{"formula": "rhombohedral CdGaBiSe", "sg": "R3m", "xc": "DFT (LDA)", "density of states within about 0.2 eV of the Fermi level [states/eV per atom]": 0.042}
{"formula": "B2 TiPt", "xc": "r2SCAN+rVV10", "volume [Å³ per atom]": 15.7, "observed": "volume = 16.26 Å³/atom (diffraction)"}
{"formula": "tetragonal Ta2Pt2AlIn", "sg": "P-4m2", "xc": "MS1", "calculated smallest direct gap [eV]": 0.809}
{"formula": "hexagonal PtGe", "sg": "P-6m2", "xc": "WC", "remark": "doubtful: it relaxed to a cell whose proportions differ from the given one's by over 8%", "density of states within about 0.2 eV of the Fermi level [states/eV per atom]": 0.283, "mean Fermi velocity [10⁵ m/s]": 4.269}
{"formula": "tetragonal BiPb2TaO6", "sg": "I4/m", "xc": "DFT-PBEsol", "density [g/cm³]": 10.10, "mean distance to the nearest neighbour [Å]": 2.144, "lattice constant a [Å]": 5.873, "lattice constant c [Å]": 8.587, "mean distance from the Bi site to its 6 nearest neighbours [Å]": 2.328}
{"formula": "tetragonal Ba4Ga", "sg": "I4/m", "xc": "DFT-r2SCAN", "elastic constant C33 [GPa]": 31.36, "elastic constant C44 [GPa]": 7.81, "Poisson's ratio (Hill average)": 0.269, "longitudinal speed of sound in a polycrystal [km/s]": 2.219, "transverse speed of sound in a polycrystal [km/s]": 1.247, "elastic Debye temperature [K]": 111.2}
{"formula": "trigonal Sn6Ge5Si5", "sg": "P3m1", "case": "biaxially strained by +2% in the (0001) plane", "xc": "DFT-r2SCAN", "lattice constant a [Å]": 4.276, "lattice constant c [Å]": 27.38, "density [g/cm³]": 4.656, "mean distance to the nearest neighbour [Å]": 2.553, "shortest distance from Si to its first shell of neighbours [Å]": 2.380, "longest distance from Si to its first shell of neighbours [Å]": 2.629}
{"formula": "monoclinic TiCoNi4Al8", "sg": "P2/m", "xc": "DFT-r2SCAN", "density of states within about 0.4 eV of the Fermi level [states/eV per atom]": 0.376, "spin polarisation near the Fermi level [%]": 15.33, "largest spin moment on one atom [μB]": 1.115}
{"formula": "YRu12B6", "sg": "R-3m", "xc": "MACE-MPA-0 (machine-learned potential)", "elastic constant C44 [GPa]": 98.86, "Poisson's ratio (Hill average)": 0.342, "longitudinal speed of sound in a polycrystal [km/s]": 6.133, "transverse speed of sound in a polycrystal [km/s]": 3.007, "elastic Debye temperature [K]": 432.4}
{"formula": "trigonal Cr2TiW2N5", "sg": "P3m1", "case": "biaxially strained by +2% in the (0001) plane", "xc": "DFT-HSE06", "remark": "doubtful", "calculated band gap [eV]": 0.00}
{"formula": "face-centered cubic Rn", "xc": "rVV10", "volume [Å³ per atom]": 59.0}
{"formula": "monoclinic Ba2SOCl2", "sg": "C2", "xc": "HSE06+D3", "remark": "doubtful: two programs disagree under rev-vdW-DF2", "lattice constant b [Å]": 5.166, "mean distance from the Ba site to its first shell of neighbours [Å]": 2.617}
{"formula": "BClBrI", "sg": "P21/m", "xc": "G0W0+BSE", "binding energy of the lowest direct exciton [eV]": 2.591, "energy of the lowest bright exciton [eV]": 5.162, "refractive index at 589 nm with excitons": 1.704}
{"formula": "NaAlW2O8", "sg": "P-3m1", "xc": "DFT-PBEsol", "elastic constant C33 [GPa]": 51.07, "elastic constant C44 [GPa]": 19.73, "median energy of the optical transitions [eV]": 7.921, "Poisson's ratio (Hill average)": 0.287, "longitudinal speed of sound in a polycrystal [km/s]": 4.138, "transverse speed of sound in a polycrystal [km/s]": 2.261}
{"formula": "cubic AuCu7", "sg": "Fm-3m", "xc": "MACE-MPA-0 (machine-learned potential)", "formation energy [eV per atom]": 0.00}
{"formula": "orthorhombic PbZn2O3", "sg": "Immm", "xc": "HSE06+BSE", "binding energy of the lowest direct exciton [eV]": 0.317, "energy of the lowest bright exciton [eV]": 2.653, "refractive index at 589 nm with excitons": 2.795}